Simulation summary

| crystal | space group | system | method | remark | calculated E_g [eV] | expt. |
|---|---|---|---|---|---|---|
| Pd₃Ti₂ | Cmcm, #63 | (0 0 1)-oriented surface, slab thickness = 6.9 Å | DFT (PBE) | - | 0.00 | - |
| Al₂GaP₃ | I4̄m2, #119 | (1 0 0)-oriented surface, slab thickness = 7.7 Å | HSE06@PBE | - | 2.08 | - |
| Ga₂Au | Fm3̄m, #225 | (1 1 1)-oriented surface, slab thickness = 7.0 Å | DFT (r2SCAN) | - | 0.00 | bulk Ga2Au (CaF2 type, Fm-3m): band gap 0 eV (a metal, no gap) |
| InAl₅P₃As₃ | Cm, #8 | (0 1 0)-oriented surface, slab thickness = 12.0 Å | HSE06@PBE | - | 1.71 | - |
| PaSb2 | - | (100) film, about 9 Å thick, with As for the outermost Sb | HSEsol | - | 0.44 | - |
| Ge₂BiSbTe₅ | Cm, #8 | - | DFT (PBE) | doubtful: the gap is so narrow that the bands may be crossed or inverted | 0.12 | - |
| 2H-AlP | - | - | GW (G0W0@PBE) | - | 2.75 | AlP (F-43m): band gap 2.42 eV (298 K) |
| zincblende MgTe | - | (1 1 0)-oriented surface, slab thickness = 6.9 Å | HSE06@PBE | - | 3.06 | bulk MgTe (F-43m): band gap 3.6 eV |
| Rb2SiBrI5 | I4mm | (100) surface, 15.8 Å film | HSE06@PBE | - | 1.20 | - |
| HfO₂ | P4₂/nmc, #137 | (1 0 0)-oriented surface, slab thickness = 5.4 Å | HSE06@PBE | - | 4.29 | bulk HfO2 (phase not stated): band gap 5.8 eV |
| tetradymite-type Bi₂Se₂Te | - | nanosheet, 3 layers thick | HSE06@PBE | - | 1.25 | bulk Bi2Se2Te (alloy, R-3m): band gap 0.25 eV (ARPES at 10-80 K) |
| rock-salt NaH | - | - | HSE06@PBE | - | 4.85 | - |
| Bi₂InTl | Pmma, #51 | (1 0 0)-oriented surface, slab thickness = 7.2 Å | DFT (r2SCAN) | - | 0.00 | - |
| beta-Ga₂O₃ | - | (1 0 0)-oriented surface, slab thickness = 11.9 Å | DFT (PBEsol) | - | 2.20 | bulk Ga2O3 (β, C2/m): optical gap 4.7 eV (single crystal, (100) face, UV transmission) |
| Pt₃Pa | P6₃/mmc, #194 | - | r2SCAN+SOC | - | 0.00 | - |
| TaVN2 | P-6m2 | (11-20) surface, 4.3 Å film | DFT (r2SCAN) | - | 0.00 | - |
| ordered PbS₀.₅Se₀.₅ | P4/mmm, #123 | (1 1 0)-oriented surface, slab thickness = 6.0 Å | WC | - | 1.30 | bulk PbS0.5Se0.5 (alloy, Fm-3m): band gap 0.33 eV (300 K) |
| CoReP | Pnma, #62 | (0 0 1)-oriented surface, slab thickness = 10.1 Å | DFT (PBE) | - | 0.00 | - |
| ordered Sn₀.₅Ge₀.₅S₀.₅Se₀.₅ | P2₁/m, #11 | nanosheet, 2 layers thick | HSE06@PBE | doubtful: the k-points may have missed a band edge, or a crossing of bands | 1.33 | - |
| Ga₄In₂PSb₄As | Pm, #6 | - | DFT (LDA) | - | 0.00 | - |
| ordered Hf₀.₅Zr₀.₅Se₂ | - | nanosheet | hybrid DFT (HSE06) | - | 1.07 | - |
| rhombohedral MoS₂ | - | nanosheet, 4 layers thick | HSE06@PBE | - | 1.54 | - |
| ordered PtS₀.₂₅Se₁.₇₅ | Pm, #6 | nanosheet, 1 ML | DFT (r2SCAN) | - | 1.63 | - |
| SnMgCaPBr₃ | Pmmm, #47 | - | DFT (PBEsol) | - | 0.00 | - |
| wurtzite ZnSe | P6₃mc, #186 | (101̄0)-oriented surface, slab thickness = 13.8 Å | DFT (PBE) | - | 1.72 | bulk ZnSe (wurtzite, P63mc): band gap 2.83 eV |
| CoI2 | P-3m1 | - | rev-vdW-DF2 | - | 0.00 | - |
| CaSi | - | (001)-oriented film, roughly 10 Å in thickness, outermost Ca sites occupied by Sr | DFT (r2SCAN) | - | 0.00 | - |
| rock-salt PbSe | - | (0 0 1)-oriented surface, slab thickness = 9.2 Å | r2SCAN+rVV10 | - | 0.95 | bulk PbSe (cubic, Fm-3m): band gap 0.28 eV |
| PbSn₂Mg₃S₃Se₃ | Cm, #8 | - | PBE0@PBE | - | 1.64 | - |
| ordered Sn₀.₅Si₀.₅C | P4̄m2, #115 | - | PBE0 | - | 2.61 | - |
| zinc-blende ZnS | F4̄3m, #216 | - | HSEsol | - | 3.09 | band gap 3.6 eV (sphalerite) |
| Ni₂LaSi | R3̄m, #166 | (112̄0)-oriented surface, slab thickness = 4.0 Å | DFT (r2SCAN) | - | 0.00 | - |